TiAl2 [I41/amd] was studied in r2SCAN, where its pressure derivative of the highest mode frequency equals 4.8 cm-1/GPa, its mode Grüneisen parameter of the highest-frequency phonon equals 1.52, its γ_min for phonon modes with ω ≥ 50 cm-1 equals 1.29 and its B_0 equals 118 GPa. Within r2SCAN, HfSnF6 [Fm-3m] is found to have a pressure derivative of the highest mode frequency of 11.2 cm-1/GPa, a mode Grüneisen parameter of the highest-frequency phonon of 0.99, a γ_min for phonon modes with ω ≥ 50 cm-1 of -4.2 and a B_0 of 55 GPa. Within r2SCAN+rVV10, Hg2Cd2ZnSe5 [I-4m2] is found to have a pressure derivative of the highest mode frequency of 4.4 cm-1/GPa, a mode Grüneisen parameter of the highest-frequency phonon of 1.19, a γ_min for phonon modes with ω ≥ 50 cm-1 of -1.3 and a B_0 of 56 GPa. Within r2SCAN, Hf3SnO8 [P2] is found to have a pressure derivative of the highest mode frequency of 4.7 cm-1/GPa, a mode Grüneisen parameter of the highest-frequency phonon of 1.12, a γ_min for phonon modes with ω ≥ 50 cm-1 of -4.6 and a B_0 of 186 GPa. Within r2SCAN, YAuAl [Pnma] is found to have a pressure derivative of the highest mode frequency of 4.3 cm-1/GPa, a mode Grüneisen parameter of the highest-frequency phonon of 1.43, a γ_min for phonon modes with ω ≥ 50 cm-1 of 1.3 and a B_0 of 101 GPa. Within r2SCAN, α-NaFeO2-type HfSrN2 is found to have a pressure derivative of the highest mode frequency of 4.2 cm-1/GPa, a mode Grüneisen parameter of the highest-frequency phonon of 1.14, a γ_min for phonon modes with ω ≥ 50 cm-1 of 1.13 and a B_0 of 168 GPa. gamma-zirconium monohydride was studied in r2SCAN, where its pressure derivative of the highest mode frequency equals 13.4 cm-1/GPa, its mode Grüneisen parameter of the highest-frequency phonon equals 1.21, its γ_min for phonon modes with ω ≥ 50 cm-1 equals 1.0 and its B_0 equals 118 GPa. MgCa2As2 [Cmc21] was studied in r2SCAN+rVV10, where its pressure derivative of the highest mode frequency equals 7.7 cm-1/GPa, its mode Grüneisen parameter of the highest-frequency phonon equals 1.14, its γ_min for phonon modes with ω ≥ 50 cm-1 equals 0.2 and its B_0 equals 46 GPa. SnHgCuAgS4 [I-4] was studied in r2SCAN, where its pressure derivative of the highest mode frequency equals 7.2 cm-1/GPa, its mode Grüneisen parameter of the highest-frequency phonon equals 1.39, its γ_min for phonon modes with ω ≥ 50 cm-1 equals 0.3 and its B_0 equals 64 GPa. Within r2SCAN, TiSnO4 [I-4m2] is found to have a pressure derivative of the highest mode frequency of 6.9 cm-1/GPa, a mode Grüneisen parameter of the highest-frequency phonon of 1.63, a γ_min for phonon modes with ω ≥ 50 cm-1 of -0.92 and a B_0 of 185 GPa. L10 GaTi was studied in r2SCAN, where its pressure derivative of the highest mode frequency equals 4.0 cm-1/GPa, its mode Grüneisen parameter of the highest-frequency phonon equals 1.86, its γ_min for phonon modes with ω ≥ 50 cm-1 equals 1.75 and its B_0 equals 126 GPa. Within r2SCAN, zinc-blende GaN [F-43m] is found to have a pressure derivative of the highest mode frequency of 4.2 cm-1/GPa, a mode Grüneisen parameter of the highest-frequency phonon of 1.50, a γ_min for phonon modes with ω ≥ 50 cm-1 of 1.5 and a B_0 of 197 GPa. As measured, GaN (P63mc) has a bulk modulus of 210 GPa (isotropic average of measured elastic constants). Within r2SCAN, LaMgPd [P-62m] is found to have a pressure derivative of the highest mode frequency of 5.8 cm-1/GPa, a mode Grüneisen parameter of the highest-frequency phonon of 1.37, a γ_min for phonon modes with ω ≥ 50 cm-1 of 1.1 and a B_0 of 62 GPa. Sn2CdMgP4 [I-4] was studied in r2SCAN+rVV10, where its pressure derivative of the highest mode frequency equals 8.7 cm-1/GPa, its mode Grüneisen parameter of the highest-frequency phonon equals 1.55, its γ_min for phonon modes with ω ≥ 50 cm-1 equals -1.6 and its B_0 equals 66 GPa. Within r2SCAN+U, wolframite-type NiMoO4 [P2/c] is found to have a pressure derivative of the highest mode frequency of 3.2 cm-1/GPa, a mode Grüneisen parameter of the highest-frequency phonon of 0.62, a γ_min for phonon modes with ω ≥ 50 cm-1 of -0.34 and a B_0 of 165 GPa. Within r2SCAN, Ti2Ge3Si [C2221] is found to have a pressure derivative of the highest mode frequency of 4.5 cm-1/GPa, a mode Grüneisen parameter of the highest-frequency phonon of 1.58, a γ_min for phonon modes with ω ≥ 50 cm-1 of 0.6 and a B_0 of 126 GPa. NaErO2 [C2/c] was studied in r2SCAN, where its pressure derivative of the highest mode frequency equals 5.0 cm-1/GPa, its mode Grüneisen parameter of the highest-frequency phonon equals 0.90, its γ_min for phonon modes with ω ≥ 50 cm-1 equals 0.69 and its B_0 equals 103 GPa. IrAgAsO6 [P-31c] was studied in r2SCAN, where its pressure derivative of the highest mode frequency equals 1.0 cm-1/GPa, its mode Grüneisen parameter of the highest-frequency phonon equals 0.11, its γ_min for phonon modes with ω ≥ 50 cm-1 equals -0.24 and its B_0 equals 72 GPa. Within r2SCAN+rVV10, Bi2OS2 [P4/nmm] is found to have a pressure derivative of the highest mode frequency of 4.6 cm-1/GPa, a mode Grüneisen parameter of the highest-frequency phonon of 0.64, a γ_min for phonon modes with ω ≥ 50 cm-1 of 0.5 and a B_0 of 67 GPa. Within r2SCAN+rVV10, HfGeTe [P4/nmm] is found to have a pressure derivative of the highest mode frequency of 3.0 cm-1/GPa, a mode Grüneisen parameter of the highest-frequency phonon of 1.40, a γ_min for phonon modes with ω ≥ 50 cm-1 of 1.1 and a B_0 of 101 GPa. Within r2SCAN, Ta4MnS8 [P63/mmc] is found to have a pressure derivative of the highest mode frequency of 2.4 cm-1/GPa, a mode Grüneisen parameter of the highest-frequency phonon of 0.38, a γ_min for phonon modes with ω ≥ 50 cm-1 of 0.38 and a B_0 of 63 GPa. orthorhombic aluminum molybdate was studied in r2SCAN, where its pressure derivative of the highest mode frequency equals 6.4 cm-1/GPa, its mode Grüneisen parameter of the highest-frequency phonon equals 0.30 and its B_0 equals 50 GPa. In2AsP [I-42d] was studied in r2SCAN+rVV10, where its pressure derivative of the highest mode frequency equals 6.9 cm-1/GPa, its mode Grüneisen parameter of the highest-frequency phonon equals 1.40, its γ_min for phonon modes with ω ≥ 50 cm-1 equals -1.9 and its B_0 equals 65 GPa. lanthanum oxyselenide [P-3m1] was studied in r2SCAN, where its pressure derivative of the highest mode frequency equals 1.8 cm-1/GPa, its mode Grüneisen parameter of the highest-frequency phonon equals 0.46, its γ_min for phonon modes with ω ≥ 50 cm-1 equals 0.46 and its B_0 equals 97 GPa.